Computed values

With LDA, we obtain for zinc oxide in No. 129 a mean atomic volume of 12 Å3/atom. When ZnO (P63mc) is measured, the volume is 11.90 Å³/atom (293 K, diffraction).

Calculations on open-framework silicon (Si24) (uniaxially strained by -1.2% along [010]) with PBE yield a mean atomic volume of 22 Å3/atom. In the lab, unstrained Si (Fd-3m) shows a volume of 20.02 Å³/atom (diffraction).

With PBEsol, we obtain for ThVB4 in Cmmm an elastic-constant Debye temperature TD of 711.4 K.

Calculations on Tl3ClBr2 in P-6m2 (+3.38% shear strain between [0001] and [1-100]) with PBEsol yield a nearest-neighbor distance averaged over all atoms of 3.172 Å, a shortest bond length from Cl to its first coordination sphere of 3.117 Å and a longest Cl bond length in the first coordination shell of 3.228 Å.

Calculations on GaAlP₂ in No. 160 with PBEsol yield a lowest Γ-point phonon frequency excluding acoustic modes (imaginary reported as negative) of 89.30 1/cm, a mean electronic dielectric constant ε∞ of 9.456 and a static refractive index n(0) averaged over directions of 3.075.

With B3LYP, we obtain for Li₂BiAsF₁₂ in No. 2 ((001)-plane biaxial strain: -0.8%) a calculated electronic band gap of 5.1 eV.

With PBEsol, we obtain for Pb5SiC2 in P3m1 (+0.75% biaxial strain in the (0001) plane) a strain along the (0001) plane normal of -0.400 %.

Calculations on Ti6CoCu in P-6m2 with MACE-MPA-0 (machine-learned potential) yield a mean atomic volume of 15 Å3/atom.